tetragonal In₄SbPBi₂ (space group I4̄) by r2SCAN => minimum optical phonon frequency ω_min at the Γ point (imaginary modes negative) 32.86 cm^-1
monoclinic CdSn₂ZnTe₄ (space group C2/m) by r2SCAN => N(E) within ~0.2 eV of E_F 0.242 states/eV per atom
trigonal PbGeTe₃ (space group P3̄1m) by PET-MAD-S 1.6 (machine-learned potential) (remark: doubtful: it includes the strain energy of another functional's geometry) => E_form -0.21 eV per atom
trigonal BaGa₂Si₂ (space group P3̄m1), at the lattice parameters of BaAl₂Si₂ by SCAN+rVV10 => N(E) within ~0.2 eV of E_F 0.185 states/eV per atom
alpha-VIr by HSEsol => N(E) within ~0.2 eV of E_F 0.153 states/eV per atom, average Fermi velocity 5.399 10⁵ m/s
rhombohedral RbRhTe₂ (space group R3m) by rev-vdW-DF2 => E_form -0.59 eV per atom
tetragonal NbVF₆ (space group I4/mmm), +3% equibiaxial strain in (001) by WC => net magnetization 0.00 μB per atom
tetragonal RuCoNiAl₃ (space group P4mm), -2% equibiaxial strain in (110) by MACE-MPA-0 (machine-learned potential) => atomic volume 12.1 Å3/atom
tetragonal K₂NaAuO (space group P4/mmm) by WC => hole effective mass (harmonic mean over directions) 1.589 m_e
CsKLi2Te2 (space group P-3m1) by PET-OMAD-S (machine-learned potential) => E_form -1.02 eV per atom
MgTiRuIr (space group F-43m) by OFR2 => N(E) within ~0.2 eV of E_F 0.683 states/eV per atom, average Fermi velocity 4.515 10⁵ m/s
MoAlO4 (space group Cmmm) by r2SCAN => density ρ 5.253 g cm⁻³, avg. NN distance r_NN 1.895 Å, a-axis lattice constant 6.326 Å, unit-cell edge length b 6.613 Å, c-axis lattice parameter 2.825 Å, mean distance between the aluminum site and the 6 closest atoms 1.893 Å
tetragonal Ti₂Rh (space group I4/mmm), under uniaxial strain of -1% in the [001] direction by r2SCAN => a-axis lattice constant 3.058 Å, c-axis lattice parameter 9.709 Å, density ρ 7.264 g cm⁻³, avg. NN distance r_NN 2.673 Å, shortest center-to-vertex distance in the Ti coordination polyhedron 2.673 Å, maximum first-shell Ti–neighbour separation r_max 3.284 Å [measured: unstrained Ti2Rh (MoSi2 type, I4/mmm): a = 3.06, c = 9.81 Å (alloy with 30 at.% Rh); unstrained Ti2Rh (phase not stated): density 6.76 g/cm³]
MgZrAg (space group P4/nmm) by r2SCAN => intrinsic resistivity at 300 K 10.3 μΩ-cm
monoclinic K₄Pd₂S₅O (space group Cm) by r2SCAN => E_form -0.76 eV per atom
tetragonal Ba₂Ca₂P₂O (space group I4/mmm), at the lattice parameters of Ba₂Ca₂As₂O by r2SCAN => avg. NN distance r_NN 2.727 Å, mean distance between the phosphorus site and the 9 closest atoms 3.314 Å
orthorhombic K₂Li₂TiTe₄ (space group C222) by PET-OMat-S+D3(BJ) (machine-learned potential) => atomic volume 30.6 Å3/atom
tetragonal Sr₂Cu₂HgO₂Se₂ (space group I4/mmm) by r2SCAN+rVV10 => atomic volume 18.5 Å3/atom
trigonal Ge₆SSeTe₄ (space group P3m1) by HISS => theoretical E_g^dir 1.247 eV
tetragonal Ca₂La₄Pb₂ON (space group I4/mmm) by HSE06 => N(E) within ~0.2 eV of E_F 0.528 states/eV per atom
orthorhombic BaSrMgTe₃ (space group Cmcm), at the lattice parameters of BaCaMgTe₃ by r2SCAN+D3(BJ)-ATM => theoretical E_g^dir 1.974 eV
orthorhombic Al₃GaC₂O₂ (space group Fmm2), under uniaxial strain of -1.6% in the [010] direction by AM05 (remark: doubtful) => mean electronic dielectric constant ε_∞ 5.705, mean long-wavelength refractive index 2.389
orthorhombic CaSO₄ (space group Pmn2₁) by optB86b-vdW => theoretical bandgap 5.93 eV
cubic Na₃AuO (space group Pm3̄m), +1% equibiaxial strain in (001) by PBEsol+D3(BJ) => theoretical E_g^dir 0.976 eV
hexagonal GaN (space group P6₃/mmc) by r2SCAN+D3(BJ) (remark: doubtful: it includes the strain energy of another functional's geometry) => total energy per atom referenced to the wurtzite (B4) structure 528.2 meV per atom
pyrite PdSe₂, +1.5% equibiaxial strain in (001) by PBEsol => theoretical bandgap 0.00 eV [measured: unstrained PdSe2 (layered pentagonal, Pbca): band gap 0.5 eV (optical transmission and reflection)]
B1 MgO, [001] axis strained by +2%, remaining dimensions unchanged by r2SCAN => strain energy 3.138 meV per atom, uniaxial tensile stress (negative in compression) 5.667 GPa
monoclinic Ta₂Nb₂Pt (space group Cm), [010] axis strained by +3.6%, remaining dimensions unchanged by PBEsol => minimum optical phonon frequency ω_min at the Γ point (imaginary modes negative) 90.91 cm^-1
rhombohedral Sr₂GaAl (space group R3m) by HISS (remark: doubtful) => average Fermi velocity 3.234 10⁵ m/s
tetragonal Si₃CGe₂ (space group I4̄m2) by HSEsol (remark: without LO-TO splitting) => highest phonon wavenumber at q = 0 (without LO–TO splitting) 612 cm^-1
rhombohedral CsIF₆ (space group R3̄) by PBEsol => E_form -2.04 eV per atom
rhombohedral KNa₂Au₃SbP (space group R3m), -1.6% equibiaxial strain in (0001) by r2SCAN+rVV10 (remark: doubtful: the gap is so narrow that the bands may be crossed or inverted) => theoretical bandgap 0.08 eV